Simulation summary

* KInSn2O6 (P4/mmm), at 5 GPa: r²SCAN lattice constant a 3.994 Å, lattice constant c 7.921 Å, density 6.405 g/cm³, mean distance to the nearest neighbour 2.140 Å, mean distance from the Sn site to its 6 nearest neighbours 2.008 Å
* FeCo3 (Pm-3m): GGA-PBEsol lattice constant a 3.487 Å, density 9.109 g/cm³, mean distance to the nearest neighbour 2.466 Å
* NbVO4 (I41md), -4.5% uniaxial strain along [001]: GGA-PBEsol lattice constant a 6.712 Å, lattice constant c 5.622 Å, density 5.451 g/cm³, mean distance to the nearest neighbour 1.950 Å, shortest distance from V to its first shell of neighbours 1.947 Å, longest distance from V to its first shell of neighbours 1.961 Å
* TiWO5 (Pmm2), -0.8% uniaxial strain along [010]: r²SCAN lattice constant a 3.822 Å, lattice constant b 12.56 Å, lattice constant c 3.819 Å, density 5.644 g/cm³, mean distance to the nearest neighbour 1.813 Å, shortest distance from Ti to its first shell of neighbours 1.737 Å
* MgZn3O4 (P3m1), -3% uniaxial strain along [0001]: GGA-PBEsol lattice constant a 3.284 Å, lattice constant c 10.05 Å, density 5.030 g/cm³, mean distance to the nearest neighbour 1.969 Å, shortest distance from Mg to its first shell of neighbours 1.960 Å, longest distance from Mg to its first shell of neighbours 1.978 Å
* TaVO5 (I4mm), at 2 GPa: GGA-PBEsol lattice constant a 5.083 Å, lattice constant c 9.076 Å, density 4.417 g/cm³, mean distance to the nearest neighbour 1.790 Å, shortest distance from Ta to its first shell of neighbours 1.868 Å, longest distance from Ta to its first shell of neighbours 1.918 Å
* ZnSnO3 (C2/m), at 6 GPa: GGA-PBE lattice constant a 12.84 Å, lattice constant b 3.244 Å, lattice constant c 6.031 Å, density 6.317 g/cm³, mean distance to the nearest neighbour 1.962 Å, shortest distance from Sn to its first shell of neighbours 1.986 Å
* Au10CdSn (C2): GGA-PBEsol lattice constant a 10.01 Å, lattice constant b 5.145 Å, lattice constant c 8.633 Å, density 17.11 g/cm³, mean distance to the nearest neighbour 2.858 Å, β of the conventional cell 106.1 °
* RuBr3 (P63/mcm), +2.4% biaxial strain in the (0001) plane: r²SCAN+D3(BJ) lattice constant a 6.609 Å, lattice constant c 5.788 Å, density 5.169 g/cm³, mean distance to the nearest neighbour 2.500 Å, shortest distance from Ru to its first shell of neighbours 2.500 Å, longest distance from Ru to its first shell of neighbours 2.500 Å; vs observed: unstrained RuBr3 (P63/mcm): a = 6.487, c = 5.859 Å (293 K, diffraction); unstrained RuBr3 (hexagonal, P63/mcm): density = 5.3 g/cm³
* CoZnTe2 (P-4m2), -1.5% biaxial strain in the (001) plane: GGA-PBEsol lattice constant a 4.099 Å, lattice constant c 5.996 Å, density 6.255 g/cm³, mean distance to the nearest neighbour 2.509 Å, shortest distance from Zn to its first shell of neighbours 2.603 Å, longest distance from Zn to its first shell of neighbours 2.603 Å
* CoNi2Cu (C2/m), -1% biaxial strain in the (001) plane: GGA-PBEsol lattice constant a 8.071 Å, lattice constant b 2.426 Å, lattice constant c 4.338 Å, density 9.492 g/cm³, mean distance to the nearest neighbour 2.426 Å, shortest distance from Ni to its first shell of neighbours 2.426 Å
* Ag4GeCS6 (Cm): GGA-PBE lattice constant a 7.005 Å, lattice constant b 11.81 Å, lattice constant c 7.047 Å, density 4.042 g/cm³, mean distance to the nearest neighbour 2.134 Å, β of the conventional cell 93.55 °
* TiSO5 (Pnma): GGA-PBE lattice constant a 11.21 Å, lattice constant b 5.310 Å, lattice constant c 6.657 Å, density 2.680 g/cm³, mean distance to the nearest neighbour 1.572 Å; vs observed: a = 10.953, b = 5.152, c = 6.426 Å (298 K, diffraction, on the paper's own axes); TiSO5 (phase not stated): density = 2.96 g/cm³
* MnSbSe2I (C2/m), +1.5% biaxial strain in the (001) plane: GGA-PBE lattice constant a 13.69 Å, lattice constant b 4.122 Å, lattice constant c 10.11 Å, density 5.377 g/cm³, mean distance to the nearest neighbour 2.694 Å, shortest distance from Se to its first shell of neighbours 2.635 Å; vs observed: MnSbSe2I (C2/m): a = 13.319, b = 4.036, c = 10.105 Å (153 K, X-ray diffraction, on the paper's own axes)
* Fe2AgCo (Cmmm): GGA-PBEsol (remark: doubtful) lattice constant a 5.686 Å, lattice constant b 12.98 Å
* SiGe (Imm2), +0.8% uniaxial strain along [100]: GGA-PBEsol lattice constant a 3.953 Å, lattice constant b 3.923 Å, lattice constant c 27.54 Å, density 3.915 g/cm³, mean distance to the nearest neighbour 2.394 Å, shortest distance from Ge to its first shell of neighbours 2.395 Å
* PdNiSi2 (P21/m): GGA-PBEsol lattice constant a 5.321 Å, lattice constant b 3.416 Å, lattice constant c 5.824 Å, density 6.941 g/cm³, mean distance to the nearest neighbour 2.327 Å, β of the conventional cell 90.47 °
* InAlO3 (P63/mmc), at 6 GPa: GGA-PBE lattice constant a 3.252 Å, lattice constant c 11.91 Å, density 5.778 g/cm³, mean distance to the nearest neighbour 1.938 Å, shortest distance from In to its first shell of neighbours 2.176 Å, longest distance from In to its first shell of neighbours 2.176 Å
* α-Ti3AlC2, +3% uniaxial strain along [0001]: GGA-PBEsol lattice constant a 3.038 Å, lattice constant c 19.06 Å, density 4.244 g/cm³, mean distance to the nearest neighbour 2.231 Å, shortest distance from Al to its first shell of neighbours 2.954 Å, longest distance from Al to its first shell of neighbours 3.038 Å; vs observed: unstrained Ti3AlC2 (312 MAX phase, P63/mmc): density = 4.2 g/cm³; unstrained Ti3AlC2 (P63/mmc): a = 3.079, c = 18.589 Å (polycrystal, Rietveld refinement)
* InBN2 (Pmmn): rev-vdW-DF2 lattice constant a 2.860 Å, lattice constant b 5.655 Å, lattice constant c 5.612 Å, density 5.621 g/cm³, mean distance to the nearest neighbour 1.621 Å
* Cs4GaNbBr12 (R-3m), +0.5% uniaxial strain along [1-100]: GGA-PBE lattice constant a 7.951 Å, lattice constant c 38.98 Å, density 3.872 g/cm³, mean distance to the nearest neighbour 2.808 Å, shortest distance from Ga to its first shell of neighbours 2.597 Å, longest distance from Ga to its first shell of neighbours 2.601 Å
* FePd (Pm-3m): GGA-PBE (remark: not the ground state) lattice constant a 3.049 Å, density 9.510 g/cm³, mean distance to the nearest neighbour 2.640 Å
* Sr2Cu3O4Br2 (I4/mmm), +0.5% uniaxial strain along [001]: GGA-PBEsol lattice constant a 5.446 Å, lattice constant c 13.43 Å, density 4.917 g/cm³, mean distance to the nearest neighbour 2.273 Å, shortest distance from Sr to its first shell of neighbours 2.604 Å, longest distance from Sr to its first shell of neighbours 2.604 Å; vs observed: unstrained Sr2Cu3O4Br2 (I4/mmm): a = 5.489, c = 13.306 Å (diffraction)
* TaSiCSn (P3m1), at 5 GPa: GGA-PBEsol lattice constant a 3.101 Å, lattice constant c 22.89 Å, density 8.879 g/cm³, mean distance to the nearest neighbour 2.157 Å, shortest distance from Si to its first shell of neighbours 1.766 Å, longest distance from Si to its first shell of neighbours 1.903 Å